DFT-PBEsol predicts that HfN [P63mc] has a mean atomic volume of 14.4 Å³ per atom. In the lab, HfN (Fm-3m) shows a volume of 11.53 Å³/atom (diffraction).
revPBE predicts that TiP-type ZrAs [P63/mmc] has a mean atomic volume of 20.8 Å³ per atom. Experiment gives it a volume of 20.16 Å³/atom (diffraction).
DFT-r2SCAN gives tantalum silicide (TaSi) [P6<sub>3</sub>/mmc, no. 194] (1.5 GPa) a mean atomic volume of 20.5 Å³ per atom.
PET-OMat-S (machine-learned potential) predicts that Ca3Mn2O7 [Cmc21] (-1.5% uniaxial strain along [001]) has a mean atomic volume of 11.5 Å³ per atom. When unstrained Ca3Mn2O7 (Cmc21) is measured, the volume is 11.10 Å³/atom (298 K, diffraction).
DFT-PBE predicts that MgHg3Sn2Se8 [C2] has a mean atomic volume of 29.8 Å³ per atom.
SevenNet-l3i5 (machine-learned potential) predicts that In<sub>3</sub>Sb<sub>2</sub>As [I-4m2, no. 119] has a mean atomic volume of 34.2 Å³ per atom.
DFT-PBE gives ordered Ta<sub>0.5</sub>Nb<sub>0.5</sub>VN<sub>2</sub> [Pmm2, no. 25] ((001) biaxial strain, ε = +1%) a mean atomic volume of 10.0 Å³ per atom.
PET-MAD-S 1.6 (machine-learned potential) gives ordered Ba<sub>0.5</sub>Sr<sub>0.5</sub>H<sub>2</sub> [P4/mmm, no. 123] a mean atomic volume of 18.6 Å³ per atom.
DFT-PBEsol gives Pb<sub>3</sub>Si<sub>2</sub>C<sub>3</sub> [P3m1, no. 156] a mean atomic volume of 19.4 Å³ per atom.
MACE-MPA-0 (machine-learned potential) predicts that ordered YSc<sub>0.5</sub>Ga<sub>0.5</sub>N<sub>2</sub> [R-3m, no. 166] has a mean atomic volume of 12.6 Å³ per atom.
r2SCAN+rVV10 gives AlBSb<sub>2</sub> [Amm2, no. 38] a mean atomic volume of 22.6 Å³ per atom.
DFT-PBEsol predicts that the Rb-Au-Sn compound Rb<sub>4</sub>Au<sub>7</sub>Sn<sub>2</sub> [R-3m, no. 166] has a mean atomic volume of 29.8 Å³ per atom. Experimentally, it has a volume of 29.88 Å³/atom (diffraction).
PET-MAD-S 1.6 (machine-learned potential) predicts that GeIn<sub>2</sub>Te<sub>4</sub> [R-3m, no. 166] has a mean atomic volume of 29.8 Å³ per atom.
rigid-ion Morse (force field) predicts that MgZnSiO<sub>4</sub> [Imma, no. 74] (ε_[010] = -2.4%, uniaxial) has a mean atomic volume of 9.4 Å³ per atom.
MACE-MPA-0 (machine-learned potential) predicts that copper aluminum tin oxide (CuAlSn<sub>2</sub>O<sub>6</sub>) [R3, no. 146] has a mean atomic volume of 11.3 Å³ per atom.
MACE-MPA-0+D3(BJ) (machine-learned potential) predicts that MoSSe [P-6m2] has a mean atomic volume of 19.0 Å³ per atom.
MACE-MPA-0 (machine-learned potential) predicts that TaVSe5 [I4mm] (at 6 GPa) has a mean atomic volume of 24.0 Å³ per atom.
PET-MAD-S 1.6 (machine-learned potential) gives cesium gold lithium chloride (CsAuLiCl<sub>3</sub>) [Ama2, no. 40] a mean atomic volume of 28.8 Å³ per atom.
DFT-PBE gives CaZnFe4O8 [R3m] (-3% uniaxial strain along [1-100]) a mean atomic volume of 11.2 Å³ per atom.
DFT-PBEsol predicts that ordered Si<sub>0.0625</sub>Ge<sub>0.9375</sub> [P3m1, no. 156] has a mean atomic volume of 22.7 Å³ per atom.
DFT-PBE gives Ta6Mn4Au5 [Pnnm] a mean atomic volume of 16.7 Å³ per atom.
DFT-PBEsol gives potassium indium bismuth iodide (K2InBiI6) [Fm-3m] (at 1.5 gigapascals) a mean atomic volume of 43.3 Å³ per atom.
DFT-PBEsol predicts that ordered NiGe<sub>0.5</sub>Si<sub>0.5</sub> [P2<sub>1</sub>/m, no. 11] ((001) biaxial strain, ε = +2%) has a mean atomic volume of 12.7 Å³ per atom.
DFT-PBEsol gives GaAl<sub>2</sub>PAs<sub>2</sub> [P3m1, no. 156] (0.5 GPa) a mean atomic volume of 21.9 Å³ per atom.
rigid-ion Morse (force field) predicts that cubic SrTiO<sub>3</sub> [Pm-3m, no. 221] has a mean atomic volume of 12.1 Å³ per atom. As measured, it has a volume of 11.85 Å³/atom (diffraction).
DFT-PBEsol gives lithium manganese antimonide (LiMnSb<sub>2</sub>) [P4/nmm, no. 129] a mean atomic volume of 21.1 Å³ per atom.
MACE-MPA-0 (machine-learned potential) predicts that barium calcium titanium oxide (BaCa<sub>2</sub>Ti<sub>3</sub>O<sub>9</sub>) [Cmmm, no. 65] (3 GPa) has a mean atomic volume of 12.0 Å³ per atom.
PET-MAD-S 1.6+D3(BJ) (machine-learned potential) gives WSSe [Cm, no. 8] ((100) biaxial strain, ε = +0.8%) a mean atomic volume of 19.6 Å³ per atom.
DFT-PBEsol predicts that PtCo<sub>3</sub>Ge<sub>2</sub>Si<sub>2</sub> [Pm, no. 6] has a mean atomic volume of 12.9 Å³ per atom.
DFT-PBE gives t-HfO<sub>2</sub> a mean atomic volume of 11.2 Å³ per atom. When HfO2 (P21/c) is measured, the volume is 11.53 Å³/atom (diffraction).
PET-OMAD-S (machine-learned potential) predicts that cuprite-structure Ag<sub>2</sub>O has a mean atomic volume of 17.4 Å³ per atom. Experiment gives it a volume of 17.50 Å³/atom (diffraction).
DFT (LDA) predicts that titanium tantalum oxide (TiTaO<sub>4</sub>) [P-4m2, no. 115] has a mean atomic volume of 9.8 Å³ per atom.